Calculated properties

## ScGa2N3 (P3m1)
DFT-PBEsol results
ρ_calc: 5.087 g/cm^3
average nearest-neighbour interatomic distance: 1.969 Å
lattice parameter a: 3.259 Å
length of lattice vector c: 8.037 Å
mean distance between the gallium site and the 4 closest atoms: 1.974 Å

## MgSnO2 (P4mm)
LDA (VWN) results
computed electronic band gap: 1.45 eV

## TaNb5P6 (P-6, No. 174)
DFT-PBE results
remark: doubtful
electronic DOS in a window of about ±0.4 eV centered on the Fermi energy: 0.423 states/eV per atom

## Li3CuB4C4 (P2/m), +3% uniaxial strain along [001]
DFT-PBE results
atomic volume: 8.2 A^3/atom

## NbCrSe2 (P-6m2), +1% biaxial strain in the (10-10) plane
DFT-PBEsol results
remark: not the ground state
magnetic moment per atom: 1.06 μB/atom

## CSi2O6 (C222)
PW91 results
atomic volume: 11.8 A^3/atom

## HfTi2Si2 (I4/mmm, No. 139), (110) plane strained biaxially by +1.2%
DFT-PBE results
electronic DOS in a window of about ±0.2 eV centered on the Fermi energy: 0.695 states/eV per atom
strain-induced change in total energy: 3.805 meV per atom
⟨σ∥⟩ (tension positive): 3.188 GPa

## AsBNP (P3m1, No. 156)
PET-OMat-S (machine-learned potential) results
ΔEf: 0.27 eV atom⁻¹

## cubic perovskite CsPbBr3, under an applied pressure of 1.5 GPa
HSE06+D3(BJ) results
computed electronic band gap: 1.76 eV

## CrRbO2 (R-3m, No. 166), under an applied pressure of 10 GPa
DFT (r2SCAN) results
magnetic moment per atom: 0.75 μB/atom

## L12 Pt3Zn (Pm-3m, No. 221)
DFT-PBEsol results
lattice parameter a: 3.875 Å
ρ_calc: 18.57 g/cm^3
average nearest-neighbour interatomic distance: 2.740 Å
minimum first-shell distance around Pt: 2.740 Å
maximum first-shell Pt–neighbour separation r_max: 2.740 Å
experimental value: a = 3.893 Å (diffraction)

## LiF (Fm-3m)
GW (G₀W₀@PBE) results
computed smallest valence-to-conduction band gap at the same k-point: 13.56 eV
experimental value: optical gap = 12.61 eV (at an unstated temperature)